DFT results

## aluminum nitride in P6$_{3}$/mmc, #194, initially NiAs-type
PBE+D3(BJ) results
mean electronic relative permittivity: 5.279
observed: AlN (P63mc): electronic permittivity 4.6

## LiCuHf$_{4}$S$_{8}$ in F$\bar{4}$3m, #216
DFT (PBE) results
volume: 20.4 Å³ per atom

## WSeO6 in Fm-3m
DFT (PBEsol) results
volume: 12.1 Å³ per atom

## ordered Cd$_{0.25}$Zn$_{0.75}$S in P3m1, #156
DFT (PBEsol) results
density: 4.413 g/cm³
mean distance to the nearest neighbour: 2.340 Å
lattice constant a: 3.858 Å
lattice constant c: 12.75 Å
mean distance from the Cd site to its 4 nearest neighbours: 2.480 Å

## BiCo$_{7}$O$_{12}$ in Im$\bar{3}$, #204
PBE+U results
energy of formation: -1.28 eV per atom

## CsCuO$_{2}$ in Cmcm, #63, biaxially strained by +1.5% in the (001) plane, cell otherwise fixed
DFT (PBEsol) results
remark: doubtful
hole mass (harmonic mean over directions): 2.262 m_e

## VNbCN in R3m, #160
PET-OMat-S (machine-learned potential) results
energy of formation: -0.74 eV per atom

## bismuth chloride in P$\bar{3}$1m, #162
PBE+D3(BJ) results
computed smallest direct gap: 3.034 eV

## trigonal tellurium in P3$_{2}$21, #154
PET-OMat-S (machine-learned potential) results
volume: 35.2 Å³ per atom
observed: volume 33.77 Å³/atom (diffraction)

## PtCaO$_{2}$ in R$\bar{3}$m, #166
PET-MAD-S 1.6 (machine-learned potential) results
volume: 15.3 Å³ per atom

## ordered ZnS$_{0.5}$Te$_{0.25}$Se$_{0.25}$ in P$\bar{4}$m2, #115
DFT (PBEsol) results
energy of formation: -0.63 eV per atom

## ordered Bi$_{2}$S$_{1.5}$Te$_{1.5}$ in R3m, #160
PBE+D3(BJ) results
remark: doubtful: the gap is so narrow that the bands may be inverted
mean electron mass: 0.23 electron masses